DFT results

When Al1 Fe1 Ir1 Rh1 (F-43m) is calculated with r²SCAN, the volume is 13.4 Å³ per atom.

We ran r²SCAN+rVV10 on Br8 Cs1 Ge2 La1 (P-1) and found that its volume is 37.1 Å³ per atom.

We ran r²SCAN on K2NiF4-type rubidium tetrafluorozincate and found that its volume is 16.7 Å³ per atom.

We ran r²SCAN on Ba5 Ga2 Mg1 (I4/mcm) and found that its volume is 44.5 Å³ per atom.

We ran r²SCAN on Ga4 Ni2 Ru1 Sr1 (R-3m) and found that its volume is 17.0 Å³ per atom.

When LaIr2GeP (P4/nmm) is calculated with r²SCAN, the volume is 17.6 Å³ per atom.

We ran r²SCAN on Ag2 Mg3 Sr1 (P6/mmm) and found that its volume is 24.1 Å³ per atom.

We ran r²SCAN+rVV10 on C18H14O4S3 (P21) and found that its volume is 10.3 Å³ per atom.

We ran r²SCAN on F6 Ge3 O9 Yb4 (Cmcm) and found that its volume is 12.6 Å³ per atom. In experiments on F6 Ge3 O9 Yb4 (Cmcm), the volume is 12.70 Å³/atom (diffraction).

We ran r²SCAN on Ni4S (P-421c) and found that its volume is 10.9 Å³ per atom.

When Ag1 La1 Mg1 Sn2 (I-4m2) is calculated with r²SCAN, the volume is 25.6 Å³ per atom.

We ran r²SCAN+rVV10 on C19H17NS2 (P-1) and found that its volume is 10.0 Å³ per atom.

We ran r²SCAN on Ba2 N6 W2 Zr1 (R-3m) and found that its volume is 18.0 Å³ per atom.

When Cl6 Cs1 Rb2 Sc1 (P21/c) is calculated with r²SCAN+rVV10, the volume is 32.6 Å³ per atom.

We ran r²SCAN on Ge2 Ir1 Sc3 Y3 (Amm2) and found that its volume is 22.9 Å³ per atom.

We ran r²SCAN on Ag1 Ce2 S4 (Fdd2) and found that its volume is 23.4 Å³ per atom.